As measured, SiSe2 (Ibam) has a volume of 28.25 Å³/atom (diffraction). silicon diselenide [I4̄2d] was studied in PBE, where its cell volume per atom equals 27.5 Å^3/atom. PbZnS₂ [P6̄m2] was studied in rev-vdW-DF2 (remark: doubtful), where its c equals 17.31 Å. Within LDA, a sheet of WS2 (+1.2% biaxial strain in its plane) is found to have a VBM depth below vacuum of 5.99 eV. SiSSe [P3m1] (shear strain of +2.25% between the [11̄00] and [0001] directions) was studied in PBE+D3(BJ), where its mean nearest-neighbor separation equals 2.370 Å, its shortest Se–X distance (X in the first shell) equals 2.427 Å and its longest Se–neighbour distance in the first coordination sphere equals 2.432 Å. MnFe₂Pd₃Ni₆ [Pmm2] was studied in PET-OMat-S (machine-learned potential) (remark: without LO-TO splitting), where its top zone-centre optical mode equals 254 cm⁻¹. AlB₃P₄ [P4̄3m] was studied in HSE06, where its computed energy band gap equals 1.62 eV. Within PBE, Zr₃GeO₈ [P2/m] is found to have a hole effective mass mh* harmonically averaged over directions of 1.895 mₑ, a G_Hill of 94.38 GPa, a Hill-averaged Young's modulus of 244.0 GPa, a ν (Hill average) of 0.293 and a polycrystalline longitudinal sound velocity of 7.756 km s⁻¹. Within LDA, SnHgS2 [R-3m] is found to have an elastic constant C13 of 62.16 GPa, an elastic constant C33 of 105.5 GPa, an elastic constant C44 of 12.56 GPa, a ν (Hill average) of 0.416, a polycrystalline longitudinal sound velocity of 3.584 km s⁻¹ and a polycrystalline transverse sound velocity of 1.359 km s⁻¹. SrPbSiGeO₆ [Pmmm] (-1.5% (001) biaxial strain) was studied in PBE+D3, where its computed energy band gap equals 0.76 eV. Within PBEsol, ScZnInO₄ [R3m] is found to have a hole effective mass mh* harmonically averaged over directions of 1.901 mₑ. Within PBEsol, La₂Mg₁₇ [R3̄m] is found to have a near-Fermi-level density of states (DOS, window half-width ≈ 0.4 eV) of 0.481 states/eV per atom, a G_Hill of 28.74 GPa, a Hill-averaged Young's modulus of 69.25 GPa, an elastic constant C11 of 78.62 GPa, an elastic constant C12 of 23.13 GPa and an elastic constant C13 of 16.55 GPa. Within PBEsol, SrAlGa [P6̄m2] is found to have a formation energy from the elements of -0.37 eV per atom. Within PBE+D2, NbMoS₄ [P6̄m2] (+1.5% strain along the [112̄0] axis, no transverse cell relaxation) is found to have a near-Fermi-level density of states (DOS, window half-width ≈ 0.2 eV) of 0.437 states/eV per atom. In the lab, BeF2 (P6222) shows a volume of 12.43 Å³/atom (diffraction). Within r2SCAN, stishovite-type beryllium fluoride is found to have a cell volume per atom of 7.6 Å^3/atom. Experimentally, NaBiS2 (alloy, Fm-3m) has a band gap of 1.4 eV (nanostructure, optical absorption). Within HSEsol, sodium bismuth sulfide [R3̄m] (+2.25% (0001) biaxial strain) is found to have a computed lowest direct bandgap of 2.074 eV. Within PBEsol, GeZrO₄ [R3̄m] is found to have a mass density of 6.300 g/cm³, a mean nearest-neighbor separation of 2.113 Å, a length of lattice vector a of 3.424 Å, a c of 17.75 Å and an avg. NN distance at the Ge site (8 neighbors) of 2.101 Å. Sc2InAlO6 [R3] was studied in MACE-MPA-0 (machine-learned potential), where its cell volume per atom equals 11.4 Å^3/atom. Within PET-OMat-S (machine-learned potential), HfW₂Ti₅C₈ [C2/m] is found to have a cell volume per atom of 10.5 Å^3/atom. Within LDA, In4Te2SeS [P3m1] (remark: doubtful: it includes the strain energy of another functional's geometry) is found to have a formation energy from the elements of -0.40 eV per atom. TaCoAl₁₀ [R3̄] (-0.8% (0001) biaxial strain) was studied in WC, where its near-Fermi-level density of states (DOS, window half-width ≈ 0.4 eV) equals 0.352 states/eV per atom. CsCl-type TiRu was studied in LDA, where its near-Fermi-level density of states (DOS, window half-width ≈ 0.2 eV) equals 0.260 states/eV per atom and its average band velocity magnitude at EF equals 7.523 10⁵ m/s. TaMoSe₄ [P6̄m2] (+3% (0001) biaxial strain) was studied in PBE+D3(BJ), where its length of lattice vector a equals 3.464 Å, its c equals 12.16 Å, its mass density equals 7.793 g/cm³, its mean nearest-neighbor separation equals 2.582 Å, its shortest Ta–X distance (X in the first shell) equals 2.601 Å and its longest Ta–neighbour distance in the first coordination sphere equals 2.601 Å. PbSi₂C₃ [Imm2] (under uniaxial strain of +1.6% in the [010] direction) was studied in PBE, where its cell volume per atom equals 12.9 Å^3/atom. ZrCl4 [P2/c] (at 4 GPa) was studied in PBE+D3(BJ), where its me* equals 1.46 mₑ. hcp palladium [P6₃/mmc] was studied in rev-vdW-DF2, where its near-Fermi-level density of states (DOS, window half-width ≈ 0.2 eV) equals 2.379 states/eV per atom and its average band velocity magnitude at EF equals 2.246 10⁵ m/s. Experimentally, NbN (P63/mmc) has a volume of 10.55 Å³/atom (diffraction). delta′-NbN [P63/mmc] was studied in PET-OMAD-S (machine-learned potential), where its cell volume per atom equals 10.4 Å^3/atom. A sheet of In₃Se₂S was studied in PBE, where its me* equals 0.20 mₑ. HZO [P2₁/c] was studied in LAK (remark: doubtful: it includes the strain energy of another functional's geometry), where its formation energy from the elements equals -3.85 eV per atom. In the lab, TiO2 (P42/mnm) shows a volume of 10.40 Å³/atom (diffraction). Within PBEsol, titanium dioxide [P4₂/nmc] is found to have a cell volume per atom of 9.7 Å^3/atom. InGaScAlO₆ [Cm] (under uniaxial strain of +1.5% in the [010] direction) was studied in PBE, where its cell volume per atom equals 11.9 Å^3/atom. AgFeO2 [R-3m] (+4.5% uniaxial strain along [1-100], other dimensions held) was studied in PBEsol (remark: doubtful), where its E_strain equals 13.09 meV atom⁻¹. Measurements on InP (F-43m) find a formation enthalpy of -88.7 kJ/mol (298 K). WZ indium phosphide was studied in MACE-MPA-0 (machine-learned potential), where its formation energy from the elements equals -0.23 eV per atom.